formula  space group  system  functional  result  lab value
BaCdSbH  P-3m1  -  DFT-r2SCAN  calculated Kane energy of the transition across the least direct gap 10.47 eV; calculated height of the onset of absorption above the band gap 0.07 eV  -
CoLi2F4  #65  -  r²SCAN+U  density 3.39 g/cm³; energy above competing phases 80 meV/atom  -
CaIn2Te3  Immm  -  r²SCAN+rVV10, for the best-conducting or the mean polarisation  energy of the lowest plasmon for the best-conducting or the mean polarisation 1.42 eV  -
KNa2I3O9  #158  -  DFT-r2SCAN  energy of formation -0.9 eV/atom  -
GaInLa6  #123  -  r²SCAN+rVV10  energy of formation -0.4 eV/atom  -
forsterite (Mg2SiO4)  #62  -  the Bethe-Salpeter equation (on r²SCAN's bands, from G0W0's gap)  calculated photon energy of the first bright exciton (counted from G0W0's gap) 8.14 eV  -
PbICl  #62  temperature: 300, bands: hse06, carriers: holes, doping: 19  derived from HSE06 and from r²SCAN's bands fitted to HSE06's (with spin-orbit coupling)  calculated band gap with spin-orbit coupling 2.77 eV  -
Ta3SeBr7  #156  -  r²SCAN+rVV10  net moment 0.0 μB/atom  -
GaPt2Ni4Te2  #107  -  DFT-r2SCAN  energy of formation -0.2 eV/atom  -
RhMgSb  #216  -  DFT-r2SCAN  width of the clear window above the lowest plasmon 0.00 eV; width of the hyperbolic range of photon energy 0.00 eV; chroma C* 5; lightness L* 74; redness a* -1; yellowness b* -5  -
TeSe2  #5  -  r²SCAN with independent particles and optB86b-vdW's gap  electronic permittivity by independent particles 32.92; spread of the onset of absorption between polarisations 0.36 eV  -
Zr2BrCl  #160  -  r²SCAN+rVV10  net moment 0.0 μB/atom  -
SnHgTl2Te4  #121  -  r²SCAN+rVV10  volume 33 Å³/atom  volume = 31.54 Å³/atom (175 K, diffraction)
Sc2Mg  I4/mmm  -  DFT-PBEsol  energy of formation 0.0 eV/atom  -
MgBeSe2  I-42d  -  DFT-r2SCAN  electron mass in the lightest direction 0.36 mₑ; electron mass in the heaviest direction 0.49 mₑ; density-of-states mass of the electrons 0.39 mₑ; electrons' distance to the next band at their edge 0.52 eV; electrons' least distance to the next band, among the states near their edge 0.52 eV; hole mass in the lightest direction 0.82 mₑ  -
Zr2SrN3  #164  -  r²SCAN+rVV10  volume 14 Å³/atom  -